Calculated properties

crystal & space group & system & method & remark & result & experiment \\
\hline
Pd3ZnO6 & Cmmm & -1% uniaxial strain along [010] & DFT (r2SCAN) & - & median ħω of optical transitions 2.697 eV; E$_{strained}$ − E$_{unstrained}$ 0.978 meV/atom; σ (uniaxial, tension positive) -2.580 GPa & - \\
TlTaO$_{4}$ & P2/c & - & DFT (r2SCAN) & - & atomic volume 12.9 Å^3/atom & - \\
W$_{2}$Mo & Cmcm & +1.6% (001) biaxial strain & hybrid DFT (HSE06) & - & calculated band gap 0.00 eV & - \\
HfSnSSe3 & - & sheet & hybrid DFT (HSE06) & - & calculated smallest direct gap 1.328 eV & - \\
COSe & R3m & +4.5% (10$\bar{1}$0) biaxial strain & DD-r2SCANH & - & calculated band gap 7.63 eV & - \\
AsSeO & I4/mmm & - & MACE-MPA-0 (machine-learned potential) & without LO-TO splitting & highest phonon wavenumber at q = 0 (without LO–TO splitting) 394 cm⁻¹ & - \\
Ba$_{2}$CdN$_{2}$ & I4/mmm & - & DFT-PBEsol & - & atomic volume 23.4 Å^3/atom & - \\
B$_{8}$N$_{3}$As$_{4}$Sb & P3m1 & - & MACE-MPA-0 (machine-learned potential) & - & atomic volume 11.7 Å^3/atom & - \\
ordered TiRhAs$_{0.75}$P$_{0.25}$ & Pm & - & HISS & - & calculated band gap 0.00 eV & - \\
Ti5In2Sn & I4/mmm & - & SevenNet-l3i5 (machine-learned potential) & - & single-crystal elastic constant C44 33.44 GPa; Poisson's ratio (Voigt–Reuss–Hill average) 0.390; polycrystalline longitudinal sound velocity 4.553 km s⁻¹; transverse sound velocity v$_{t}$ of the polycrystalline aggregate 1.936 km s⁻¹; elastic Debye temperature θ$_{D}$ 246.1 K & - \\
ZrK$_2$F$_6$ & P-62m, #189 & on the lattice of K2UF6 & HSE06+BSE & - & lowest direct exciton binding energy 2.828 eV; energy of the lowest optically active exciton 6.167 eV; refractive index n at 589 nm with electron-hole interaction 1.574 & unstrained ZrK2F6 (monoclinic, C2/c): refractive index = 1.465 (at 589 nm, single value listed for a biaxial crystal) \\
δ-tungsten mononitride & P$\bar{6}$m2 & shear strain of +6.75% between the [0001] and [1$\bar{1}$00] directions & OFR2 & - & calculated band gap 0.00 eV & - \\
La$_{3}$Ga$_{5}$SnO$_{14}$ & P321 & -2% (0001) biaxial strain & hybrid DFT (HSE06) & - & unit-cell edge length a 8.115 Å; lattice parameter c 5.241 Å; calculated density 6.155 g/cc; mean nearest-neighbor separation 1.919 Å; shortest bond length from Ga to its first coordination sphere 1.805 Å; first-shell Ga bond distance (max.) 1.860 Å & unstrained La3Ga5SnO14 (P321): a = 8.251, c = 5.146 Å (structure refinement) \\
NbMoSeTe$_{3}$ & P$\bar{6}$m2 & uniaxial strain ε = -2.25% along [1$\bar{1}$00] & r2SCAN+rVV10 & - & atomic volume 24.9 Å^3/atom & - \\
Ta$_{4}$ReWMnCu & Pmm2 & - & WC & - & calculated band gap 0.00 eV & - \\
CuAu-ordered In$_{0.5}$Ga$_{0.5}$P & - & -1.2% (001) biaxial strain & mBJ & doubtful & electron band mass 0.16 mₑ & In0.5Ga0.5P (alloy, F-43m): electron mass = 0.092 m_e (film, optically detected cyclotron resonance) \\
Ta2Mn3Al & Cmmm & - & DFT (r2SCAN) & doubtful: the run may have ended in a false, metastable or unconverged electronic or spin state & calculated density 10.55 g/cc; mean nearest-neighbor separation 2.637 Å; unit-cell edge length a 4.295 Å; cell length b 12.95 Å; lattice parameter c 3.133 Å; average distance from the Ta site to its 8 nearest neighbors 2.661 Å & - \\
MnRh$_{2}$In & P4/mmm & -1% (001) biaxial strain & AM05 & - & DOS within ~0.2 eV of E$_{F}$ 0.678 states/eV per atom; avg. Fermi velocity v$_{F}$ 2.469 10⁵ m/s; electron spin polarization in an energy window around E$_{F}$ 69.61 %; largest on-site spin moment 3.590 μB & - \\
PbCd$_{3}$S$_{3}$Se & R3m & - & hybrid DFT (HSE06) & - & unit-cell edge length a 4.252 Å; lattice parameter c 43.95 Å; calculated density 5.208 g/cc; mean nearest-neighbor separation 2.606 Å; shortest bond length from Cd to its first coordination sphere 2.563 Å; first-shell Cd bond distance (max.) 2.640 Å & - \\
SnGe$_{12}$Pb$_{3}$ & Pm & - & PET-OMat-S (machine-learned potential) & - & bulk modulus B 47 GPa & - \\
Ti$_{5}$CrN$_{6}$ & C2/m & - & SevenNet-0 (machine-learned potential) & not the ground state & atomic volume 9.5 Å^3/atom & - \\
ordered GaTe$_{0.5}$Se$_{0.5}$ & P$\bar{3}$m1 & - & GW (G0W0 from r2SCAN) & doubtful: the result may owe much to the strain of another method's geometry & calculated smallest direct gap 1.298 eV & GaTe0.5Se0.5 (alloy, monoclinic, C2/m): band gap = 1.8 eV (nanostructure, photoluminescence) \\
RuZr$_{5}$N$_{5}$ & C2/m & - & LAK & doubtful: it includes the strain energy of another functional's geometry & formation energy per atom -1.25 eV atom⁻¹ & - \\
HfTi2N3 & C2/m & -0.5% biaxial strain in the (010) plane & DFT (LDA) & - & atomic volume 9.8 Å^3/atom & - \\
Lu2Si2O7 & C2/m & +2.25% shear strain between [001] and [010] & DD-RSH-CAM+SOC & - & calculated smallest direct gap 8.661 eV & unstrained Lu2Si2O7 (C2/m): optical gap = 7.15 eV (10 K, exciton peak in synchrotron VUV luminescence excitation) \\
Co$_{2}$Pt & Cmcm & +−+− spin arrangement & DFT-PBEsol & - & mean nearest-neighbor separation 2.519 Å & - \\
ordered In$_{0.5}$Ga$_{0.5}$Al$_{2}$Bi$_{2}$P & Cm & - & MACE-MPA-0+D3(BJ) (machine-learned potential) & - & formation energy per atom 0.01 eV atom⁻¹ & - \\
Nb7Mo & P4/mmm & +0.75% biaxial strain in the (110) plane & DFT (r2SCAN) & - & unit-cell edge length a 3.269 Å; lattice parameter c 13.27 Å; calculated density 8.738 g/cc; mean nearest-neighbor separation 2.811 Å; shortest bond length from Nb to its first coordination sphere 2.782 Å; first-shell Nb bond distance (max.) 3.375 Å & - \\
HgGeS & P3m1 & - & DFT (LDA) & - & photon energy at which the absorption coefficient reaches 10 μm⁻¹ 1.429 eV; R(589 nm) 40.84 %; optical constant n at 589 nm 3.644; extinction coefficient at 589 nm 1.752; optical constant n at 193 nm 1.264; extinction coefficient at 193 nm 2.131 & - \\
PbHg$_{3}$SeTe$_{3}$ & Pmm2 & - & DFT (r2SCAN) & - & electron band mass 0.20 mₑ & - \\
Sc3In & Pm-3m & - & hybrid DFT (HSE06) & - & single-crystal elastic constant C44 38.71 GPa; Poisson's ratio (Voigt–Reuss–Hill average) 0.317; polycrystalline longitudinal sound velocity 4.810 km s⁻¹; transverse sound velocity v$_{t}$ of the polycrystalline aggregate 2.488 km s⁻¹; elastic Debye temperature θ$_{D}$ 289.8 K & Sc3In (P63/mmc): Debye temperature = 343 K (from elastic constants, sound velocity) \\
Zr$_{8}$Co$_{2}$N & C2/m & uniaxial strain ε = +1.2% along [010] & DFT-PBEsol & doubtful: the average over energy may be far from the value at the Fermi level itself, and can even change the other way & DOS within ~0.4 eV of E$_{F}$ 0.935 states/eV per atom & - \\